| compound | space group | case | method | remark | result | observed |
|---|---|---|---|---|---|---|
| SrMnWO₆ | No. 149 | - | PBEsol+DMFT | - | theoretical band gap 2.7 eV | - |
| CsBiH | No. 12 | - | r2SCAN50 | - | theoretical smallest direct gap 2.650 eV | - |
| SeOI₂ | No. 11 | on the lattice of SOI2 | LDA | - | electron effective mass 0.31 electron masses | - |
| silicon dioxide (SiO₂) | No. 164 | - | PET-OMat-S+D3(BJ) (machine-learned potential) | - | volume 9 Å³ per atom | SiO2 (P3221): volume 12.56 Å³/atom (diffraction) |
| Ba2Sr2SnS5 | P1 | P1 order with 44% unlike pairs | r2SCAN | doubtful: it includes the strain energy of another functional's geometry | energy relative to the Cm order -16.59 meV/atom | - |
| ordered Hf₀.₅Zr₀.₂₅Ti₀.₂₅Se₂ | No. 12 | - | rev-vdW-DF2 | - | formation energy -1.3 eV per atom | - |
| ordered InP₀.₅As₀.₂₅Sb₀.₂₅ | No. 25 | - | revTPSS | - | formation energy -0.1 eV per atom | - |
| ZrTaSi | No. 139 | - | PET-OMAD-S (machine-learned potential) | - | shear modulus (Hill average) 53.63 GPa; Young's modulus (Hill average) 143.8 GPa; elastic constant C11 180.9 GPa; elastic constant C12 168.1 GPa; elastic constant C13 91.09 GPa; elastic constant C33 292.1 GPa | - |